Computed values

At the DFT-PBEsol level, neutral Co on the Fe site in iron cobalt boride FeCoB in Fmmm (supercell of 36 atoms) shows a density of states within about 0.4 eV of the Fermi level of 0.892 states/eV per atom, a spin polarisation near the Fermi level of -28.72 %, a net spin moment of the cell of 32.41 μB and a largest spin moment on one atom of 1.852 μB. According to GLLB-SC, ordered Cd0.2Zn0.8S0.8Te0.1Se0.1 in Pm has an electron effective mass of 0.18 electron masses. According to DFT (LDA), a sheet of Hf2S2SeTe in Pm (1 layer) (remark: doubtful) has a density of states within about 0.2 eV of the Fermi level of 0.121 states/eV per atom. According to vdW-DF-C09, the (100) surface of NiAl in C2/m (10.7 Å film) has a density of states within about 0.2 eV of the Fermi level of 0.593 states/eV per atom. At the DFT-PBE level, a neutral Ge interstitial in Mg2SnGeO6 in R3 (40-atom cell) shows a largest shift of a host atom of 0.688 Å. According to optB88-vdW, Ga2O3 (gallium(III) oxide) in R-3 (remark: doubtful: it includes the strain energy of another functional's geometry) has a formation energy of -2.00 eV per atom. In experiments on Ga2O3 (C2/m), the formation enthalpy is -1089 kJ/mol (298.15 K). At the DFT (LDA) level, ordered AlAs0.5Sb0.5 in R3m shows an elastic constant C13 of 34.90 GPa, an elastic constant C33 of 126.8 GPa, an elastic constant C44 of 30.53 GPa, a Poisson's ratio (Hill average) of 0.271, a Vickers hardness (empirical estimate) of 5.236 GPa and a longitudinal speed of sound in a polycrystal of 5.183 km/s. At the hybrid DFT (HSE06) level, a two-dimensional structure of ordered Hf0.5Zr0.5Se2 in C2/m (4-layer stack) shows a theoretical smallest direct gap of 0.909 eV. At the DFT (r2SCAN) level, Zr2InC MAX phase (remark: doubtful: it includes the strain energy of another functional's geometry) shows a formation energy of -0.86 eV per atom. At the HSE06@PBE level, a two-dimensional structure of MoSeTe in P-3m1 (3-layer stack) shows a theoretical band gap of 0.99 eV. At the PBE+D3(BJ) level, a Fe substitutional on Mo in ordered W0.5Mo0.5SSe in P3m1 (1 out of 4) shows a net spin moment of the cell of 2.005 μB and a largest spin moment on one atom of 1.766 μB. According to DFT-PBEsol, a thin (010)-oriented layer of ordered WGe0.5Si1.5 (t_film ≈ 12 Å, surface ∥ parent {110}_tet, Pd replacing the outermost Ge) has a work function of 4.76 eV. According to DFT (r2SCAN), a neutral O vacancy (next to 1 Mg and 3 Sc) in magnesium scandium gallium oxide MgScGaO4 in R3m (supercell of 28 atoms) has a theoretical widest gap near the Fermi level of 2.451 eV and a theoretical gap between filled and empty levels of 0.677 eV. At the DFT (r2SCAN) level, In2AlGa2As4Sb in Cm shows a volume of 26.2 Å³ per atom. According to r2SCAN+rVV10, an Al substitutional on Si (next to 4 Si) in SnGeSi4 in P3m1 (1 out of 16) has a theoretical widest gap near the Fermi level of 0.395 eV and a theoretical gap between filled and empty levels of 0.000 eV. According to rigid-ion Morse (force field), the strontium copper iron oxide SrCuFeO3 in Amm2 (remark: doubtful: it relaxed to a cell whose proportions differ from the given one's by over 8%) has a lowest optical phonon at the zone centre (negative if imaginary) of -194.1 cm⁻¹. At the GLLB-SC level, Y3TlZnAs2P2 in Cmm2 (remark: doubtful) shows a hole mass (harmonic mean over directions) of 0.785 m_e. According to revTPSS, an O substitutional on N (next to 4 Hf, 1 Ti and 1 Zr) in hafnium zirconium titanium nitride HfZrTiN3 in I4mm (16.7% O doping) has a density of states within about 0.4 eV of the Fermi level of 0.369 states/eV per atom. At the DFT-PBEsol level, a neutral W vacancy (site 2 of 3) in ordered W0.75Mo0.25O3 in P4mm (supercell of 32 atoms) shows a mean outward shift of the defect site's first shell of neighbours of -0.369 Å and a largest shift of a host atom of 1.767 Å. According to DFT-PBEsol, the (0001) surface of Mg (magnesium) in R-3m (20.8 Å slab) has a mean distance to the nearest neighbour of 3.160 Å, a distance between the film's outermost nuclei of 18.10 Å and a shortest distance between two atoms of 3.149 Å. At the DFT-PBEsol level, ZrCoH3 (zirconium cobalt hydride) in Cmcm shows a lattice constant a of 3.510 Å, a lattice constant b of 10.28 Å and a lattice constant c of 4.229 Å. As measured, it has a = 3.527, b = 10.463, c = 4.343 Å (powder, 298 K, diffraction, on the paper's own axes). At the MACE-MPA-0 (machine-learned potential) level, CdZrO3 (cadmium zirconate) in R32 shows a formation energy of -2.54 eV per atom. At the DFT-PBEsol level, the (110) surface of RuNiGaAl in P4mm (6.3 Å film) shows a density of states within about 0.2 eV of the Fermi level of 0.545 states/eV per atom. According to DFT-PBEsol, the manganese nickel gold antimonide Mn2NiAuSb2 in R3m has a magnetic moment of 1.48 μB per atom.